| formula | space group | case | experiment | method | remark | result |
|---|---|---|---|---|---|---|
| SrAuSe2 | C2/m, monoclinic | - | - | GGA-PBEsol | doubtful: the cells may differ in a second way, such as a distortion that only some of them made, so their differences needn't come from the stated change | energy of formation -0.80 eV/atom |
| Sr2Ta2O7 | C2/m, monoclinic | - | - | r²SCAN | - | bulk modulus 90 GPa |
| CdMn2O4 | Imma | - | - | r²SCAN+rVV10 | - | energy of formation -1.78 eV/atom |
| In5Al2As3Sb4 | R3m, rhombohedral | - | - | PET-OMAD-S (machine-learned potential) | - | elastic constant C44 18.79 GPa; Poisson's ratio (Hill average) 0.299; Vickers hardness (empirical estimate) 3.317 GPa; longitudinal speed of sound in a polycrystal 3.818 km/s; transverse speed of sound in a polycrystal 2.043 km/s; elastic Debye temperature 218.2 K |
| Al2P4N3As3 | Amm2 | - | - | BEEF-vdW | doubtful | density of states within about 0.4 eV of the Fermi level 0.262 states/eV per atom |
| Sr2Ca2Sb2S | I4/mmm, tetragonal | - | - | PET-OMAD-S (machine-learned potential) | - | lowest optical phonon at the zone centre (negative if imaginary) 48.81 cm⁻¹ |
| Ga6IrTeSe | P-62c, hexagonal | - | - | GGA-PBEsol | - | energy of formation -0.19 eV/atom |
| MnRh2S4 | Fd-3m, cubic | - | - | MS2 | - | net moment 0.00 μB/atom |
| B-Ta2O5 | - | uniaxially strained by +1.5% along [100] | unstrained Ta2O5 (Amm2): band gap = 4.0 eV (powder, diffuse reflectance) | GW (G0W0 from r²SCAN) | - | theoretical smallest direct gap 4.785 eV |
| Mn2NbVO8 | P2/m | - | - | GGA-PBEsol | - | density of states within about 0.4 eV of the Fermi level 0.486 states/eV per atom; spin polarisation near the Fermi level -23.82 %; largest spin moment on one atom 2.703 μB |
| KLaZrSnO6 | P-42_1m, tetragonal | - | - | r²SCAN | - | hole mass (harmonic mean over directions) 1.397 m_e; energy relative to the I-4 order 4.979 meV/atom |
| TaCu | P4/mmm | - | - | AM05 | - | density of states within about 0.2 eV of the Fermi level 0.852 states/eV per atom |
| Y3CuO6 | P-1, triclinic | - | - | GGA-PBEsol | - | shear modulus (Hill average) 65.82 GPa; Young's modulus (Hill average) 172.2 GPa; Poisson's ratio (Hill average) 0.308; longitudinal speed of sound in a polycrystal 6.508 km/s; transverse speed of sound in a polycrystal 3.429 km/s |
| Zr2Si | Pnma, orthorhombic | - | - | LDA | - | density of states within about 0.4 eV of the Fermi level 1.013 states/eV per atom |
| C6H16ClN | P31c | at 0.5 GPa | - | r²SCAN+D3(BJ) | - | change in volume -3.453 % |
| cristobalite-type PNO | I2_12_12_1, orthorhombic | - | - | r²SCAN | - | volume 12.4 Å³/atom |